First-principles data

tetragonal Mg2SnSiN4 (space group I-4, no. 82), at 8 GPa by PBE0@PBE => calculated band gap E_g 4.4 eV
HfZrTaN3 (space group P-3m1) by LAK => calculated band gap E_g 0.0 eV
hexagonal Ni2In, at 1.5 GPa by PBEsol => calculated band gap E_g 0.0 eV
monoclinic Ga3PAs2 (space group Cm, no. 8), Imm2 order by HSE06@PBE => calculated band gap E_g 1.7 eV
trigonal Te2MoO9 (space group P-3m1, no. 164) by PBEsol => calculated band gap E_g 0.3 eV
orthorhombic LiCH3Se3 (space group Pna2_1, no. 33) by HSE06@PBE => calculated band gap E_g 3.0 eV
hexagonal IrAl5Cu (space group P-6m2, no. 187), +4.5% biaxial strain in the (0001) plane, other dimensions held by PBE => calculated band gap E_g 0.0 eV
tetragonal KFe2As2 (space group I4/mmm, no. 139) by SCAN (remark: doubtful: it relaxed to a cell whose proportions differ from the given one's by over 8%) => calculated band gap E_g 0.0 eV; vs lab value: band gap 0 eV (a metal, no gap)
tetragonal Ca2TiMoO6 (space group P4/mmm, no. 123) by HSE03 => calculated band gap E_g 0.0 eV
trigonal TaVCN (space group P3m1, no. 156), +4.5% biaxial strain in the (10-10) plane by TPSS => calculated band gap E_g 0.0 eV
orthorhombic Y3In5N8 (space group Cmm2, no. 35) by HSE06@PBE => calculated band gap E_g 2.1 eV
CdI2-type SnSe2, -1% uniaxial strain along [1-100] by HSE06@PBE => calculated band gap E_g 0.9 eV; vs lab value: unstrained SnSe2 (P-3m1): band gap 1.23 eV (piezoreflectance and absorption)